PBE gives MgS6SnY2 [P-6m2, No. 187] a calculated VBM–CBM gap of 0.00 eV.
HSE06 gives ordered In0.5Al1.5O3 [R3, No. 146] a calculated VBM–CBM gap of 5.46 eV.
PET-OMAD-S (machine-learned potential) gives Al5AsSb4 [R3m] a C44 of 26.31 GPa, a ν (Hill average) of 0.267, a Vickers hardness predicted by an empirical model of 4.464 GPa, a longitudinal wave speed cL in a polycrystal of 4.729 km/s, a polycrystalline transverse sound velocity of 2.667 km/s and a ΘD (elastic) of 291.4 K.
HSE06@PBE predicts that ordered AlSe0.75S0.25 [P3m1, No. 156] ((0001) in-plane biaxial strain of +3%) has a calculated smallest direct gap of 2.322 eV.
PBE gives LiNbOS [Pmm2, No. 25] a lowest ω_opt(Γ) (< 0 if imaginary) of 150.3 cm-1.
PBEsol predicts that Ge2Sc2SeTe4 [Cm, No. 8] has a formation enthalpy of -0.74 eV atom⁻¹.
PBE gives an atomically thin sheet of Hf3S5Te (biaxial strain ε∥ = +3%) (remark: without LO-TO splitting) a highest optical phonon frequency at Γ of 300 cm-1.
SevenNet-l3i5 (machine-learned potential) predicts that GeSiSn [Cm, No. 8] (+1.6% (100) biaxial strain, out-of-plane dimension fixed) has a strain energy per atom of 5.297 meV/atom and an average in-plane normal stress (+ tensile, − compressive) of 1.956 GPa.
MACE-MPA-0 (machine-learned potential) gives ZnIn2O4 (zinc indate) [Pnma, No. 62] (under uniaxial strain of +2.4% in the [100] direction) a strain energy per atom of 4.005 meV/atom and a tension-positive uniaxial stress of 4.048 GPa.
PBE0@PBE predicts that ordered Al0.25In0.75Sb0.25P0.75 [R3m, No. 160] has a calculated smallest direct gap of 1.551 eV.
PET-OMat-S (machine-learned potential) predicts that AuCdPdPt [P2/m, No. 10] has a cell volume per atom of 17.0 Å^3/atom.
PET-OMat-S (machine-learned potential) predicts that Fe2Ni3Pt3 [P-4m2, No. 115] ((001) in-plane biaxial strain of -3%) has a cell volume per atom of 12.4 Å^3/atom.
PBEsol predicts that ordered Cd0.5Zn0.5SnO3 [R3, No. 146] (under uniaxial strain of +2.25% in the [0001] direction) has an avg. transverse strain εT of -0.480 %.
r2SCAN+rVV10 predicts that CuO4Pb3 [Fmm2, No. 42] has a harmonic average of the effective mass of holes over crystal directions of 3.434 mₑ and a largest single-site spin moment (m_max) of 0.552 μB.
PBE predicts that an atomically thin sheet of ordered Hf0.5Zr0.5SSe (biaxial strain ε∥ = +1%) has a strain energy per atom of 2.001 meV/atom and an avg. in-plane σ2D (tension > 0) of 0.830 N/m.
In the lab, Sn3N4 (γ, spinel, Fd-3m) shows a bulk modulus of 149 GPa (equation of state). MACE-MPA-0 (machine-learned potential) gives β-tin nitride [P63/m, No. 176] a bulk modulus K of 128 GPa.
PBEsol predicts that pyrochlore Lu2O7Zr2 (remark: doubtful) has a harmonic average of the effective mass of holes over crystal directions of 1.171 mₑ.
MACE-MPA-0 (machine-learned potential) predicts that NiPRe [F-43m, No. 216] has a formation enthalpy of 0.58 eV atom⁻¹.
MACE-MPA-0 (machine-learned potential) gives PaN [P63mc] a bulk modulus K of 105 GPa.
PET-MAD-S 1.6 (machine-learned potential) gives ordered Sn2.5Ge0.5C2 [Imm2, No. 44] a ΘD (elastic) of 392.5 K.
rigid-ion Morse (force field) gives ordered Ba0.5Sr0.5TiO3 [P4/mmm, No. 123] (+1% [001] uniaxial strain, lateral dimensions fixed) a strain energy per atom of 0.881 meV/atom and a tension-positive uniaxial stress of 2.243 GPa.
PBEsol predicts that TiReS2Se2 [P-6m2] (remark: doubtful: it includes the strain energy of another functional's geometry) has a formation enthalpy of -0.68 eV atom⁻¹.
Experimentally, Os (P63/mmc) has a shear modulus of 275.2 GPa (single crystal, Hill average of measured single-crystal constants), a Young's modulus of 675.2 GPa (single crystal, Hill average of measured single-crystal constants), a C11 of 749.5 GPa (single crystal, 300 K) and a C12 of 229.9 GPa (single crystal, 300 K). PBEsol gives Os (osmium) [P63/mmc, No. 194] a density of electronic states g(E) within roughly 0.2 eV on either side of the Fermi level of 0.585 states/eV per atom, an average vF of 8.046 10⁵ m/s, a modulus of rigidity (Hill average) of 285.0 GPa, a Young's modulus E in the Hill approximation of 701.9 GPa, a C11 of 800.7 GPa and a C12 of 243.0 GPa.
optB88-vdW gives Ge2Si2TaTi3 [Pmmm, No. 47] (+4.5% [010] uniaxial strain, lateral dimensions fixed) a density of electronic states g(E) within roughly 0.2 eV on either side of the Fermi level of 0.601 states/eV per atom.
vdW-DF-cx gives ordered ScGa0.5Al0.5O3 [Cm, No. 8] a CBM effective mass of 0.47 mₑ.
PBE predicts that AgAu2Sn [Amm2, No. 38] has a density of electronic states g(E) within roughly 0.2 eV on either side of the Fermi level of 0.282 states/eV per atom.
PBE predicts that KLaZr2O6 [P4/mmm] (at 10 GPa) has a calculated VBM–CBM gap of 3.19 eV.
PW91 gives ordered K0.5Na0.5TaO3 [P4/mmm, No. 123] (remark: doubtful) a harmonic average of the effective mass of holes over crystal directions of 1.607 mₑ.
PBEsol gives B6Mg2Y [Cmmm, No. 65] a density of electronic states g(E) within roughly 0.2 eV on either side of the Fermi level of 0.190 states/eV per atom.
LDA gives ordered CoGe0.5Si0.5 [P21/m, No. 11] (using the Pd2GeSi cell parameters) a density of electronic states g(E) within roughly 0.2 eV on either side of the Fermi level of 0.870 states/eV per atom.
PBEsol predicts that CdGeP2Sb4 [P-6m2, No. 187] (at 3 GPa) (remark: doubtful) has a density of electronic states g(E) within roughly 0.2 eV on either side of the Fermi level of 0.384 states/eV per atom.
Experiment gives unstrained WP (Pnma) a volume of 14.39 Å³/atom (diffraction). rVV10 predicts that WP (tungsten phosphide) [P-6m2, No. 187] (under uniaxial strain of -1% in the [11-20] direction) has a cell volume per atom of 14.9 Å^3/atom.